Computed values

When Ge3Si3N8 (space group Cc) is calculated with DFT-PBEsol, the mean atomic volume is 11.5 Å^3/atom.
When rhombohedral Zn2BiBr (space group R3m) is calculated with PBE+rVV10L, the mean atomic volume is 31.4 Å^3/atom.
We ran DFT-PBEsol on L12 AgAu3 (space group Pm-3m) (+1.5% biaxial strain in the (001) plane) and found that its mean density of states in a window of roughly ±0.2 eV centred on EF is 0.256 states/eV per atom, its average electron speed at the Fermi level is 10.09 10⁵ m/s, its E_strain is 2.869 meV per atom and its mean in-plane stress σ∥ (positive = tensile) is 1.655 GPa.
We ran rSCAN on cubic SrHfO3 (space group Pm-3m) (at 6 GPa) and found that its CBM effective mass is 0.47 m0.
We ran DFT-PBEsol on orthorhombic AuVOSe (space group Pmm2) (on the lattice of AgVOSe) and found that its average distance from each atom to its closest neighbor is 2.135 Å and its mean Au-site bond distance (CN = 4) is 2.552 Å.
We ran DFT-PBE on a sheet of Bi3Sb3Se2STe6 (+1.5% uniaxial strain in its plane, at right angles to a shortest lattice vector) and found that its CBM effective mass is 0.10 m0.
Experimentally, Fe2PO5 (Pnma) at ambient pressure has an ordered moment of 4.22 μB (for Fe, the larger of two iron sites, at 12.1 K). We ran DFT-r2SCAN on β-Fe2PO5 (space group I41/amd) (at 2.5 GPa) and found that its mean density of states in a window of roughly ±0.4 eV centred on EF is 0.137 states/eV per atom and its highest spin magnetic moment among all atomic sites is 3.895 Bohr magnetons.
When trigonal Pb2GeSe3 (space group P-3m1) is calculated with PET-OMAD-S (machine-learned potential), the elastic modulus C44 is 44.99 GPa, the Poisson's ratio (Voigt–Reuss–Hill average) is 0.291, the speed of sound (longitudinal, polycrystalline) is 3.335 km/s, the aggregate shear-wave velocity VS is 1.811 km/s and the Debye characteristic temperature from elastic data is 203.1 K.
When rhombohedral GaAlO3 (space group R3c) is calculated with DFT-PBEsol, the mean atomic volume is 9.1 Å^3/atom.
We ran TPSS on monoclinic Cu3In2AlO6 (space group C2/m) (remark: doubtful) and found that its directionally averaged hole effective mass (harmonic mean) is 3.597 m0.
We ran DFT (LDA) on BaSrHfTiO6 (space group F-43m) and found that its E_f is -3.59 eV/atom.
When orthorhombic HfW2TiO8 (space group Cmm2) (-0.75% biaxial strain in the (001) plane) is calculated with PET-OMAD-S (machine-learned potential), the mean atomic volume is 11.3 Å^3/atom.
We ran PBEsol+D3 on tetragonal Sn3CGe2 (space group I-4m2) and found that its mean density of states in a window of roughly ±0.2 eV centred on EF is 0.189 states/eV per atom.
We ran optB86b-vdW on cubic CoTi (space group Pm-3m) and found that its net magnetization is 0.30 Bohr magnetons per atom.
When SnSb2Te4 (R-3m) is measured, the volume is 31.94 Å³/atom (diffraction). When SnSb2Te4 (space group I-4m2) is calculated with DFT-r2SCAN, the mean atomic volume is 33.7 Å^3/atom.
As measured, Fe0.5Ni0.5 (alloy, Fm-3m) at ambient pressure has a saturation moment per atom of 1.69 μB (experimental value quoted from Swartzendruber et al.). When L10 NiFe (space group P4/mmm) (at 10 GPa) is calculated with PW91, the net magnetization is 1.62 Bohr magnetons per atom.